Simulation summary

PBEsol predicts that Co₃Ir₂Si₁₀ in R3̄m has a cell volume per atom of 13.5 Å³/atom.
GFN1-xTB (tight binding) predicts that AsIn₅P₄ in I4̄m2 (+0.75% (001) biaxial strain) has a cell volume per atom of 27.0 Å³/atom.
SevenNet-0 (machine-learned potential) predicts that O₈Si₃Ti in C2 has a cell volume per atom of 18.1 Å³/atom.
Experiment gives AlLaO3 (Pm-3m) a volume of 11.08 Å³/atom (diffraction). LDA gives cubic perovskite AlLaO₃ a cell volume per atom of 10.5 Å³/atom.
When Ni (Fm-3m) is measured, the volume is 10.94 Å³/atom (diffraction). PBEsol predicts that Ni has a cell volume per atom of 10.4 Å³/atom.
PET-OMat-S (machine-learned potential) predicts that Co₃Pd in Imm2 has a cell volume per atom of 12.1 Å³/atom.
MACE-MPA-0 (machine-learned potential) predicts that Ag₅CuSn₂ in Pmm2 (under uniaxial strain of -1.5% in the [100] direction) has a cell volume per atom of 18.6 Å³/atom.
r²SCAN+rVV10 predicts that MoSeTe in P-6m2 has a cell volume per atom of 23.1 Å³/atom.
PBEsol predicts that Fe5CoPtNi in P4/mmm (+1.6% uniaxial strain along [010]) has a cell volume per atom of 11.7 Å³/atom.
PBEsol gives AsILuRb in R3m (under an applied pressure of 4 GPa) a cell volume per atom of 29.6 Å³/atom.
MACE-MPA-0 (machine-learned potential) predicts that La2FeTiO6 in P4/mmm (at 6 GPa) has a cell volume per atom of 12.0 Å³/atom.
rigid-ion Morse (force field) predicts that Al₂MgO₆Zr in Imm2 has a cell volume per atom of 9.6 Å³/atom.
PBEsol predicts that Ag₂CdSn in Fm3̄m has a cell volume per atom of 19.6 Å³/atom.
PW91 predicts that normal spinel In₂MgO₄ has a cell volume per atom of 13.2 Å³/atom.
PET-MAD-S 1.6 (machine-learned potential) predicts that Re₃S₄Te₄W in R3m has a cell volume per atom of 21.5 Å³/atom.
PBEsol gives Mg₂SSe in P4̄m2 a cell volume per atom of 24.3 Å³/atom.
r2SCAN predicts that O₄SnZr in C2 (+0.5% (001) biaxial strain) has a cell volume per atom of 24.9 Å³/atom.
PET-OMat-S+D3(BJ) (machine-learned potential) predicts that AlGa₅Sb₆ in Cm has a cell volume per atom of 28.8 Å³/atom.
LDA gives Sn₂TiZr in Pmn2₁ a cell volume per atom of 20.6 Å³/atom.
As measured, IK (Fm-3m) has a volume of 44.09 Å³/atom (diffraction). revPBE+D3(BJ) gives rock-salt IK a cell volume per atom of 43.5 Å³/atom.
r2SCAN gives FeSi-type CoSi a cell volume per atom of 10.5 Å³/atom.
PET-MAD-S 1.6 (machine-learned potential) predicts that MoW₄ in Fmmm (-0.5% (100) biaxial strain) has a cell volume per atom of 15.8 Å³/atom.
In experiments on CSi (R3m), the volume is 10.36 Å³/atom (diffraction). PET-OMat-S (machine-learned potential) gives CSi in P3m1 a cell volume per atom of 10.9 Å³/atom.
PBEsol predicts that Hg₃MgS₂Se₂ in Cm has a cell volume per atom of 26.5 Å³/atom.
RPBE predicts that HfMoN₂ in P6̄m2 (+1% (112̄0) biaxial strain) has a cell volume per atom of 11.2 Å³/atom.
When Ti (Im-3m) is measured, the volume is 17.68 Å³/atom (298 K, diffraction). PBE gives β-Ti a cell volume per atom of 17.3 Å³/atom.
PBEsol predicts that AuIn₃Ni₂ in Cmmm has a cell volume per atom of 18.4 Å³/atom.
PBEsol predicts that ScLaBiFeO6 in R3 (+0.75% uniaxial strain along [0001]) (remark: not the ground state) has a cell volume per atom of 12.8 Å³/atom.
PBE gives Hf₂O₈TiZr in R3m (under an applied pressure of 6 GPa) a cell volume per atom of 10.4 Å³/atom.
PBE predicts that GeSn in Pmma has a cell volume per atom of 30.0 Å³/atom.
Experimentally, CuO (C2/c) has a volume of 10.13 Å³/atom (diffraction). r2SCAN predicts that zinc-blende CuO has a cell volume per atom of 11.1 Å³/atom.
PBE+U gives CsRb2CoF6 in P-1 a cell volume per atom of 20.5 Å³/atom.